Simulation summary

BeCN2 (space group I-4m2, #119)
functional: AFQMC on cohesion (against r²SCAN)
AFQMC correction to the cohesive energy: -0.11 eV/atom

Al6C6Cr8Th3Y (space group Cm, #8)
functional: PBEsol
ΔE_f: -0.30 eV/atom

PdTaO3(BO3) (space group P-3)
functional: r2SCAN
net magnetic moment μ: 0.00 Bohr magnetons per atom

GeMoS4Ti (space group P3m1, #156)
functional: r²SCAN+rVV10
remark: the magnetic order is undecided
net magnetic moment μ: 0.09 Bohr magnetons per atom

BaCu4O5 (space group C2/m, #12)
functional: r2SCAN
largest local moment: 0.59 Bohr magnetons
magnetization: 0.02 T

Y2NbS5 (space group Pnnm)
functional: r²SCAN+rVV10
average volume per atom: 20.0 Å3/atom

infinite-layer CaCuO2
functional: HSE06
computed energy gap: 2.36 eV
experiment: band gap = 1.5 eV

BaMn3S4 (space group Pbcm, #57)
functional: r2SCAN
largest local moment: 4.02 Bohr magnetons
magnetization: 0.00 T
energy gain of the FM state over the most stable alternative spin configuration: -336 meV per magnetic atom

F7Na2Os (space group Pnma, #62)
functional: r2SCAN
volumetric mass density: 3.69 g/cm3
energy relative to competing phases: 77 meV per atom
cohesive energy of the solid: 4.04 eV/atom

In7Si2 (space group C2/m)
functional: r2SCAN
volumetric mass density: 6.15 g/cm3
cohesive energy of the solid: 2.88 eV/atom
density of states at the Fermi energy: 0.30 per eV per atom

C11Co4NZr12 (space group Pmmm, #47)
functional: PBEsol
incompressibility: 215 GPa

RuB4 (space group P42/nmc), (110) surface
functional: r2SCAN
remark: may be polar
surface formation energy: 2.38 J/m2

Co2NbW (space group C2/m, #12)
functional: r2SCAN
largest local moment: 1.87 Bohr magnetons
magnetization: 0.00 T
unsigned degree of spin polarisation at E_F: 0.00 %
energy gain of the FM state over the most stable alternative spin configuration: -4 meV per magnetic atom

Co13Pt3 (space group R3m)
functional: r2SCAN
incompressibility: 222 GPa

SrW5Ge3 (space group C2/c)
functional: r2SCAN
net magnetic moment μ: 0.00 Bohr magnetons per atom

Ca2Cu2Te3 (space group P-1, #2), without spin polarization
functional: r2SCAN
average volume per atom: 27.1 Å3/atom

Sc2Fe3Si3 (space group C2/m), no spin
functional: r2SCAN
average volume per atom: 13.9 Å3/atom

LiMg3NaS4 (space group P3m1, #156)
functional: r²SCAN+rVV10
incompressibility: 50 GPa

As2Ba4Cr4HfO8Sc2V2 (space group P4/mmm, #123), u: 6.2, double counting: following, bands: pbesol, kelvin: 600
functional: PBEsol+DMFT at 600 K with U = 6.2 eV
magnetic-ion contribution to the states at the poorer edge of the DMFT gap (0 if there is no gap or a wide band sets it): 0.00 %

NiO5Si2 (space group P1, #1)
functional: r²SCAN+U
remark: the magnetic order is undecided
largest local moment: 1.68 Bohr magnetons
magnetization: 0.20 T
energy gain of the FM state over the most stable alternative spin configuration: 0.0 meV per magnetic atom

N2ZnZr(001) surface (space group I41/amd, #141)
functional: r2SCAN
surface formation energy: 1.04 J/m2

AgO6OsSr3 (space group R-3c, #167)
functional: r2SCAN
average volume per atom: 14.4 Å3/atom

Zr5FeAu2 (space group R-3m)
functional: r2SCAN
volumetric mass density: 9.40 g/cm3
energy relative to competing phases: 149 meV per atom
cohesive energy of the solid: 5.23 eV/atom
density of states at the Fermi energy: 0.74 per eV per atom

B4Ga2LaNb3 (space group P2/c, #13)
functional: r2SCAN
average volume per atom: 14.8 Å3/atom

Cu2MoO5 (space group P-1, #2)
functional: r²SCAN+U
remark: the magnetic order is undecided
net magnetic moment μ: 0.25 Bohr magnetons per atom

Ni2O5W (space group Cc, #9)
functional: r²SCAN+U
net magnetic moment μ: 0.00 Bohr magnetons per atom

CuSn (space group Cmcm, #63)
functional: r2SCAN
average volume per atom: 18.2 Å3/atom
experiment: CuSn (P63/mmc): volume = 19.33 Å³/atom (diffraction)

CoTe (space group C2/m, #12)
functional: r2SCAN
ΔE_f: -0.01 eV/atom
experiment: CoTe (P63/mmc): formation enthalpy = -39 kJ/mol (298 K)

IrTa2O7 (space group Pnma)
functional: r²SCAN+rVV10
average volume per atom: 11.5 Å3/atom

Fe2O5Sr (space group C2/m, #12)
functional: r²SCAN+U
remark: the magnetic order is undecided
net magnetic moment μ: 0.00 Bohr magnetons per atom

CeNa2O3 (space group C2/c, #15)
functional: HSE06
average volume per atom: 14.2 Å3/atom

Mo2O3 (space group P21/m, #11)
functional: r2SCAN
incompressibility: 196 GPa